Formula & Symmetry & Case & Theory & Remark & Result & measured \\
\hline
LaPdMnGe$_2$ & I$\bar{4}$m2 & -1% biaxial strain in the (110) plane & LDA & - & mean density of states in a window of roughly ±0.2 eV centred on E$_F$ 0.587 states/eV per atom; spin polarisation near the Fermi level -4.58 %; maximum site-projected spin moment 3.264 Bohr magnetons & - \\
BaMg$_3$La$_2$ & P4/mmm & - & MACE-MPA-0 (machine-learned potential) & - & B$_0$ 30 GPa & - \\
La$_3$FeRu$_2$Co$_6$ & C2/m & - & SevenNet-0 (machine-learned potential) & - & volume per atom 18 Å³/atom & - \\
PbBrI & R$\bar{3}$m & +2% biaxial strain in the (0001) plane & rVV10 & without LO-TO splitting & highest Γ-point phonon frequency 124 1/cm & - \\
Au2ZnSiTe4 & I-42m & - & optB88-vdW & without LO-TO splitting & highest Γ-point phonon frequency 302 1/cm & - \\
ordered In$_{0.4}$Ga$_{0.4}$Al$_{0.2}$Sb & R3m & - & r²SCAN & - & enthalpy of formation -0.2 eV atom⁻¹ & - \\
Cs$_2$Li$_2$ZrSe$_4$ & C222 & - & r²SCAN & - & static k value 8 & - \\
SiP & C2/m & - & HSE06+D3(BJ) & - & lowest zone-centre optic mode frequency (negative when imaginary) 101.0 1/cm & - \\
Cs$_2$RuBr$_6$ & Fm$\bar{3}$m & - & SevenNet-l3i5 (machine-learned potential) & - & lowest zone-centre optic mode frequency (negative when imaginary) 34.46 1/cm & - \\
Hg4Br3Cl3I2 & Fmm2 & - & r2SCAN+D3(BJ) & - & conduction-band effective mass 0.26 mₑ & - \\
SrNi$_2$Si & R$\bar{3}$m & - & LDA & - & mean density of states in a window of roughly ±0.2 eV centred on E$_F$ 0.604 states/eV per atom; average v$_F$ 4.918 10⁵ m/s & - \\
K$_2$LiSb & R3m & - & TASK & doubtful & hole effective mass (harmonic mean over directions) 0.688 mₑ & - \\
LaAg$_3$Al$_2$ & P6/mmm & - & r²SCAN & - & mean density of states in a window of roughly ±0.2 eV centred on E$_F$ 0.488 states/eV per atom; ħω_p (directional average) 4.440 eV; in-plane Drude plasma frequency 4.010 eV; c-axis Drude plasma frequency 5.195 eV; direction-averaged ρλ 14.54 10⁻¹⁶ Ω m²; bulk resistivity × MFP, basal plane 16.81 10⁻¹⁶ Ω m² & - \\
ordered KMgAs$_{0.5}$P$_{0.5}$ & P2$_1$/m & 2 + 2 superlattice & r²SCAN & doubtful & hole effective mass (harmonic mean over directions) 0.737 mₑ & - \\
NaMgAuF$_6$ & P312 & - & TASK & doubtful: a missing or small moment may come from starting with too little spin, or none & mean density of states in a window of roughly ±0.2 eV centred on E$_F$ 1.166 states/eV per atom & - \\
ferroelectric LiNbO$_3$ & - & -0.5% biaxial strain in the (11-20) plane & TPSS & - & calculated E$_g$^dir 3.784 eV & unstrained LiNbO3 (R3c): smallest direct gap 4.12 eV (optical absorption) \\